SevenNet-l3i5+D3(BJ) (machine-learned potential) run on SrZn3O4 (R-3m) finished: bulk modulus = 141 GPa
PBE+D3(BJ) run on alpha-Li3AlH6 finished: hole conductivity effective mass (directional harmonic mean) = 1.039 m_0
PBE run on PbHg2S2Se (P3m1) finished: mean atomic volume = 31.3 A^3/atom
SevenNet-0+D3(BJ) (machine-learned potential) run on rock-salt KCl (Fm-3m) finished: bulk modulus = 21 GPa; vs measured: bulk modulus 18.1 GPa (295 K, Voigt-Reuss-Hill average of measured elastic constants)
PBE run on Ge2STe (Cm), +2.4% uniaxial strain along [100] finished: electron effective mass m* = 0.19 m_0
PBE+D3(BJ) run on NiBr2 (R-3m), +2.4% biaxial strain in the (0001) plane finished: lattice parameter a = 3.726 Å, c lattice constant = 17.86 Å, mass density = 5.068 g/cc, ⟨d_NN⟩ = 2.552 Å, shortest Ni–neighbor distance in the first coordination shell = 2.552 Å, d_max from Ni to its first coordination shell = 2.552 Å; vs measured: unstrained NiBr2 (CdCl2 type, R-3m): a = 3.708 Å; unstrained NiBr2 (R-3m): density 5.1 g/cm³
PET-MAD-S 1.6 (machine-learned potential) run on CdAs (P63/mmc) (remark: doubtful: it relaxed to a cell whose proportions differ from the given one's by over 8%) finished: relative total energy (Pbca phase taken as zero) = 277.1 meV atom⁻¹
MACE-MPA-0+D3(BJ) (machine-learned potential) run on ordered MgS0.5Te0.5 (P3m1), +1% biaxial strain in the (11-20) plane finished: wavenumber of the lowest-lying optical phonon at the Brillouin zone centre (negative if imaginary) = 58.74 cm⁻¹
PET-OMat-S (machine-learned potential) run on Hf2Ti7 (Amm2), +2% uniaxial strain along [100] finished: E(ε) − E(0) = 4.672 meV atom⁻¹, tension-positive uniaxial stress = 4.001 GPa
PBE+D3(BJ) run on Al2B4N5As (P-3m1) finished: mean atomic volume = 11.5 A^3/atom
LAK run on PdFe (P-6m2), on the lattice of CoFe finished: net magnetization = 1.53 μB per atom; vs measured: unstrained Fe0.5Pd0.5 (alloy, Fm-3m): saturation moment per atom 1.604 μB
PBEsol run on ordered Sn0.25Si0.5Ge0.25O2 (P-4m2) finished: formation energy per atom = -2.04 eV/atom
PBE+D3(BJ) run on ordered Cd0.5Zn0.5PS3 (C2), -1% biaxial strain in the (001) plane finished: electron effective mass m* = 0.29 m_0
mBJ run on ordered CuIn0.5Ga0.5O2 (P-3m1) finished: electron effective mass m* = 0.56 m_0
RPBE run on Co3PdMn2 (P3m1), +6.75% shear strain between [0001] and [11-20] finished: net magnetization = 0.92 μB per atom
PBE run on fct CoPt finished: intraband plasma energy for polarisation parallel to the c axis = 6.355 eV, product of resistivity and electron mean free path, averaged over directions = 6.245 10⁻¹⁶ Ω m², basal-plane ρλ = 5.863 10⁻¹⁶ Ω m², ρ_0λ along c = 7.181 10⁻¹⁶ Ω m²
PBEsol run on NaAlNb2O6 (P4/mmm) finished: N(E) within ~0.2 eV of E_F = 0.192 states/eV per atom
r2SCAN run on PbSiCl6 (P312), +0.75% shear strain between [11-20] and [0001] (remark: doubtful) finished: hole conductivity effective mass (directional harmonic mean) = 2.829 m_0
LDA run on Ge finished: computed direct gap E_g,dir = 0.306 eV
PW91 run on NaAuO2 (P-1), on the lattice of NaMnO2 finished: hole conductivity effective mass (directional harmonic mean) = 2.362 m_0
PET-OMAD-S (machine-learned potential) run on GeSi2O6 (C222) finished: mean atomic volume = 14.7 A^3/atom
TPSS run on 4H-Au (P63/mmc), +0.75% uniaxial strain along [0001] (remark: doubtful: the k-mesh, or the interpolation on it, may be too coarse) finished: N(E) within ~0.2 eV of E_F = 0.290 states/eV per atom
r2SCAN run on Rh3Co3Al2 (P-6m2) finished: N(E) within ~0.2 eV of E_F = 0.645 states/eV per atom, electron spin polarization in an energy window around E_F = -46.69 %, maximum local spin moment = 1.987 Bohr magnetons
PBEsol run on HfCoNiSi2 (I-4m2), +2.4% biaxial strain in the (110) plane finished: N(E) within ~0.2 eV of E_F = 0.700 states/eV per atom, electron spin polarization in an energy window around E_F = 2.14 %, maximum local spin moment = 0.246 Bohr magnetons, E(ε) − E(0) = 16.31 meV atom⁻¹, average in-plane normal stress (+ tensile, − compressive) = 8.175 GPa
PBEsol run on GdScTe2 (R-3m), +1.6% uniaxial strain along [1-100] finished: computed E_g = 0.00 eV
PBE run on MgNiF4 (Cmmm) finished: maximum local spin moment = 1.720 Bohr magnetons
PBE run on Al4Ta3C6 (R-3m) finished: N(E) within ~0.4 eV of E_F = 0.217 states/eV per atom
PBE run on GeTiO4 (P63), on the lattice of GeSiO4 finished: hole conductivity effective mass (directional harmonic mean) = 2.549 m_0
PBE+U run on Sr4LaMn5O15 (C2/m) finished: lattice parameter a = 16.49 Å, length of lattice vector b = 5.486 Å, c lattice constant = 6.720 Å, interaxial angle β in the conventional cell = 105.9 °
rev-vdW-DF2 run on ordered W0.25Mo0.75O3 (Pm), -0.5% biaxial strain in the (001) plane finished: hole conductivity effective mass (directional harmonic mean) = 1.801 m_0, E(ε) − E(0) = 0.582 meV atom⁻¹, average in-plane normal stress (+ tensile, − compressive) = -1.359 GPa
PBE run on La4Co2Sn5 (C2/m) finished: net magnetization = 0.00 μB per atom
MACE-MPA-0 (machine-learned potential) run on alpha-GaAsO4 finished: mean atomic volume = 15.1 A^3/atom; vs measured: volume 13.63 Å³/atom (293 K, diffraction)